{"formula": "NaTmSe2", "sg": "R-3m", "xc": "PBEsol", "cell volume per atom [Å3/atom]": 24.6}
{"formula": "MnFeCoNi", "sg": "R3m", "case": "+1.5% biaxial strain in the (0001) plane", "xc": "r²SCAN", "electronic density of states near the Fermi level (within about 0.2 eV) [states/eV per atom]": 0.807, "mean magnitude of the group velocity on the Fermi surface [10⁵ m/s]": 2.913, "spin polarisation of the electronic states near the Fermi level [%]": -53.71, "maximum spin magnetic moment on a single atom [μ_B]": 3.090}
{"formula": "Hf6AlGa", "sg": "P-6m2", "xc": "SevenNet-0 (machine-learned potential)", "incompressibility [GPa]": 115}
{"formula": "Ti5Sn", "sg": "Cmmm", "xc": "HISS", "theoretical electronic band gap [eV]": 0.00}
{"formula": "CV2", "sg": "Pbcn", "case": "-2% uniaxial strain along [100]", "xc": "PET-OMAD-S (machine-learned potential)", "strain energy Es [meV per atom]": 3.930, "uniaxial stress σ (positive in tension) [GPa]": -5.968}
{"formula": "NaLi2LaBi2", "sg": "P-3m1", "xc": "HSE06", "cell volume per atom [Å3/atom]": 25.7}
{"formula": "Pt3S4", "sg": "C2/m", "xc": "r²SCAN+rVV10", "cell volume per atom [Å3/atom]": 17.1}
{"formula": "Ta3B4", "sg": "Immm", "case": "ε_[001] = +0.75%, uniaxial", "observed": "unstrained Ta3B4 (Immm): volume 10.30 Å³/atom (diffraction)", "xc": "PET-OMat-S (machine-learned potential)", "cell volume per atom [Å3/atom]": 10.5}
{"formula": "MgAgZn2Te4", "sg": "Ama2", "case": "cell parameters taken from MgAgZn2Se4", "xc": "r²SCAN", "incompressibility [GPa]": 70}
{"formula": "Ti5Rh3", "sg": "P4/mmm", "xc": "SCAN", "remark": "doubtful: it includes the strain energy of another functional's geometry", "formation energy from the elements [eV atom⁻¹]": -0.76}
{"formula": "CH3SiNO", "sg": "Pnma", "xc": "rVV10", "cell volume per atom [Å3/atom]": 12.2}
{"formula": "CaRuO4", "sg": "I41/amd", "xc": "HSE06", "cell volume per atom [Å3/atom]": 14.9}
{"formula": "Rb2NbBr2I4", "sg": "I4/mmm", "xc": "SevenNet-0 (machine-learned potential)", "formation energy from the elements [eV atom⁻¹]": -1.23}
{"formula": "MgPb3Se2Te2", "sg": "R3m", "xc": "PBEsol", "effective mass of electrons [m₀]": 0.20}
{"formula": "MgHgPt3Si", "sg": "R3m", "xc": "HSE06", "cell volume per atom [Å3/atom]": 16.4}
{"formula": "PbCO3", "sg": "Pmmn", "xc": "HSE06", "effective mass of electrons [m₀]": 1.49}